Cu2LuLaCa2Se6 (Pm); PBEsol; E_f -1.49 eV per atom
ScNi4Li (F-43m); SevenNet-l3i5 (machine-learned potential); longitudinal sound speed in the polycrystalline material 5.955 km/s; isotropic aggregate VS 3.079 km/s; elastic-constant Debye temperature TD 437.9 K
Al4Ga2InSc3As10 (C2); PET-MAD-S 1.6 (machine-learned potential) (remark: without LO-TO splitting); highest optical phonon frequency at Γ 380 1/cm
α-oxygen (O), biaxially strained by -3% in the (100) plane; LDA; total magnetic moment per atom 1.00 μ_B/atom
LiBaSeF (P4/nmm); PBEsol; harmonic average of the effective mass of holes over crystal directions 0.823 m_0; arithmetic mean of the Voigt and Reuss shear moduli 26.45 GPa; E_VRH 66.29 GPa; second-order elastic constant C11 91.10 GPa; second-order elastic constant C12 19.84 GPa
CuMn4C2As (P-6m2); PBEsol; density of states N(E) averaged over approximately EF ± 0.2 eV 0.587 states/eV per atom; near-EF spin polarization -32.32 %; arithmetic mean of the Voigt and Reuss shear moduli 81.82 GPa; E_VRH 213.8 GPa; second-order elastic constant C11 292.3 GPa; second-order elastic constant C12 110.8 GPa
AlCrF6 (P4/mmm), P4/mmm site ordering, fraction of unlike pairs = 67%; r²SCAN; total magnetic moment per atom 0.38 μ_B/atom
Zn4MgS3Se2 (Imm2); optB88-vdW; theoretical bandgap energy 1.76 eV
YbFeIn2 (Cmcm); PBEsol; E_f -0.13 eV per atom
In2SbAsS6Se2 (P1); r²SCAN; cell volume per atom 28.5 Å³ per atom
ThSi2-type YSi2 (I4_1/amd), biaxially strained by -0.5% in the (110) plane; PBEsol; cell volume per atom 18.6 Å³ per atom [measured: unstrained YSi2 (P6/mmm): volume = 17.71 Å³/atom (diffraction)]
KMnOSe (P4/nmm); PBEsol+DMFT (remark: not the ground state); maximum long-time d-shell magnetic moment in the paramagnetic phase 4.557 Bohr magnetons; largest unscreened (instantaneous) d-shell local moment 4.613 Bohr magnetons
Sn2Os (I4/mcm), uniaxially strained by -1.5% along [100]; OFR2; theoretical bandgap energy 0.00 eV
AlBAs2 (R3m); r²SCAN; theoretical lowest direct band-gap energy E_dir 0.865 eV
In6Pd2Ni2Ca (Amm2); PET-OMat-S (machine-learned potential); lowest zone-centre optic mode frequency (negative when imaginary) 60.98 1/cm
TaAlPb2O6 (P4/mmm); LDA; harmonic average of the effective mass of holes over crystal directions 0.447 m_0
Ti2Fe7 (Fmmm); PET-OMat-S (machine-learned potential); cell volume per atom 12.4 Å³ per atom
MnCo2Ge (Fm-3m), -3% biaxial strain in the (001) plane; PBEsol (remark: doubtful: the average over energy may be far from the value at the Fermi level itself, and can even change the other way); density of states N(E) averaged over approximately EF ± 0.2 eV 0.394 states/eV per atom; average vF 4.230 10⁵ m/s; near-EF spin polarization 55.19 %
CoRuSc4 (I422), external pressure of 4 GPa; r²SCAN; density of states N(E) averaged over approximately EF ± 0.2 eV 0.894 states/eV per atom; arithmetic mean of the Voigt and Reuss shear moduli 25.98 GPa; E_VRH 72.26 GPa; second-order elastic constant C11 167.4 GPa; second-order elastic constant C12 104.4 GPa; second-order elastic constant C13 63.59 GPa
W5Cr2 (C2/m), biaxially strained by +1.2% in the (010) plane; SevenNet-l3i5 (machine-learned potential); E(ε) − E(0) 2.243 meV/atom; mean in-plane stress (negative in compression) 1.974 GPa
GaAlTe3 (Cmc21); r²SCAN+D3(BJ) (remark: doubtful); electron effective mass m* 0.27 m_0
TeSe2 (P2_1); rev-vdW-DF2; E_f 0.02 eV per atom
AlAgPdHf (P-43m); HSE06 (remark: doubtful: it includes the strain energy of another functional's geometry); E_f -0.54 eV per atom
Na3NpO4 (Fmmm); sX-LDA; largest local magnetic moment (spin contribution) 2.701 Bohr magnetons
Hg2Zn6S6TeSe (Imm2), biaxially strained by -0.8% in the (001) plane; HSE06; distance from tellurium to the furthest atom in its first coordination sphere 2.596 Å; ε⊥ (normal to the (001) plane) 0.989 %
PbCdSn2TeSe3 (Pmm2); MACE-MPA-0 (machine-learned potential); cell volume per atom 28.6 Å³ per atom
HfTiP (P-62m), +1% uniaxial strain along [11-20], other dimensions held; rMS-RPBEl; density of states N(E) averaged over approximately EF ± 0.2 eV 0.888 states/eV per atom; E(ε) − E(0) 1.425 meV/atom; uniaxial stress (+ tensile, − compressive) 2.836 GPa
Mn2Ag5Sb (I4/mmm), in the Pd5Mn2Sb lattice; r²SCAN+rVV10; total magnetic moment per atom 0.00 μ_B/atom
2H-CuYO2; PBEsol; cell volume per atom 15.1 Å³ per atom
C10H22Cl4Se2Sn (C2/c), at 1 GPa; r²SCAN+D3(BJ) (remark: doubtful); harmonic average of the effective mass of holes over crystal directions 5.630 m_0
NbCu3O4 (I-42m); HSE06; E_f -1.32 eV per atom
SnNiIr2 (P4/mmm); r²SCAN; lowest zone-centre optic mode frequency (negative when imaginary) 91.63 1/cm